First-principles data

Within rev-vdW-DF2, a sheet of Fe2PCl (space group P4mm) (1 layer) (remark: doubtful) is found to have a work function of 3.78 eV.
Within r2SCAN, the (11-20) surface plane of Sn2CuNi3 (space group P-6m2) (4.3 Å slab) is found to have a work function of 4.53 eV.
The (010) surface plane of Al8YK (space group C2/m) (6.4 Å slab) was studied in LDA, where its work function equals 4.04 eV.
The (010) surface plane of PtZrSi2 (space group Pmn2_1) (11.5 Å slab) was studied in PBEsol, where its work function equals 3.67 eV.
The (11-20) surface plane of TiMoC2 (space group P-6m2) (5.4 Å slab) was studied in r2SCAN (remark: doubtful: the cells may differ in a second way, such as a distortion that only some of them made, so their differences needn't come from the stated change), where its work function equals 4.31 eV.
Within PBE, the (100) surface plane of Al4RuMo (space group Cmmm) (4.5 Å slab) is found to have a work function of 4.39 eV.
The (001) surface plane of η-Sn4Au (space group Ccce) (13.3 Å slab) was studied in PBEsol, where its work function equals 4.13 eV.
Within PBE, a 2D sheet of PtTiSe3Te (remark: doubtful) is found to have a work function of 4.52 eV.
The (110) surface plane of bcc molybdenum (15.6 Å slab) was studied in r2SCAN, where its work function equals 4.57 eV. Experimentally, it has a work function of 4.95 eV ((110) face).
Within PBE, the (11-20) surface plane of Bi4Te2Se (space group R-3m) (4.4 Å slab) is found to have a work function of 3.74 eV.
The (110) surface of TiNbSi4 (space group F222) (4.1 Å film) was studied in PBEsol, where its work function equals 4.20 eV.
Within PBE, the (100) surface plane of Ni2YP2 (space group I4/mmm) (5.7 Å slab) is found to have a work function of 3.79 eV.
Within LDA, a 2D sheet of tetragonal ferrous telluride (3-layer stack) is found to have a work function of 4.42 eV. Measurements on FeTe (P4/nmm) find a work function of 4.43 eV (film, 10 layers, (001) face, UPS).
Within r2SCAN, a (100) surface slab of IrTiSi2 (with a thickness of about 8 Å, orientation given in the ordered crystal's own axes) is found to have a work function of 4.76 eV.
Within rev-vdW-DF2, a sheet of CrSbS3 (space group P3m1) (3 layers) (remark: doubtful) is found to have a work function of 5.23 eV.
A 2D sheet of tantalum disulphide (TaS2) (space group R-3m) (3-layer stack) was studied in LDA, where its work function equals 5.34 eV. Experiment gives TaS2 (P63/mmc) a work function of 5.6 eV.
Within PBE+D3(BJ), a 2D sheet of lanthanum tritelluride (LaTe3) (space group Cmcm) (2-layer stack) is found to have a work function of 4.99 eV. As measured, LaTe3 (Cmcm) has a work function of 4.7 eV (film, 20 nm, (010) face, Kelvin probe force microscopy immediately after exfoliation).
Within r2SCAN, the (110) surface plane of ZrTiCN (space group P4/mmm) (4.5 Å slab) is found to have a work function of 2.69 eV.
The (001) surface of Al (space group Fm-3m) (18.1 Å film) was studied in r²SCAN+D3(BJ), where its work function equals 4.28 eV. As measured, it has a work function of 4.41 eV (fcc, (001) face).
The (001) surface plane of Mo2WSi6 (space group C222) (19.9 Å slab) was studied in optB88-vdW, where its work function equals 4.55 eV.
The (100) surface plane of IrLaGe3 (space group I4mm) (6.7 Å slab) was studied in PBE, where its work function equals 4.03 eV.
Within LDA, a 2D sheet of vanadium(IV) selenide (VSe2) (+1.6% in-plane biaxial strain) is found to have a work function of 5.28 eV.
The (11-20) surface plane of TaSiC2 (space group R3m) (9.6 Å slab) was studied in PBEsol, where its work function equals 4.08 eV.
The (100) surface plane of Ga2Pd2Ce (space group P4/nmm) (4.2 Å slab) was studied in PBEsol, where its work function equals 4.06 eV.
The (001) surface plane of YGe3 (space group Cmcm) (3.9 Å slab) was studied in r2SCAN, where its work function equals 4.41 eV.
Within r²SCAN+rVV10, the (100) surface plane of WNbGe2Si2 (space group C2/m) (16.3 Å slab) is found to have a work function of 4.36 eV.
Within BLYP, the (010) surface plane of TaTiSi4 (space group Amm2) (7.1 Å slab) is found to have a work function of 4.04 eV.
Within PBEsol, the (100) surface plane of Cu2Sb-type manganese aluminum germanide (space group P4/nmm) (9.6 Å slab) is found to have a work function of 4.64 eV.
The (001) surface of Nb2W (space group Fmmm) (20.6 Å film) was studied in optB86b-vdW, where its work function equals 4.66 eV.
Within PBE, the (101) surface plane of Fe2KAs2 (space group I4/mmm) (7.2 Å slab) is found to have a work function of 3.91 eV.
Within PBEsol, the (11-20) surface plane of NiPdCo (space group P3m1) (3.9 Å slab) is found to have a work function of 4.70 eV.
The (100) surface plane of AlCuNi (space group Imm2) (5.5 Å slab) was studied in PBE, where its work function equals 4.33 eV.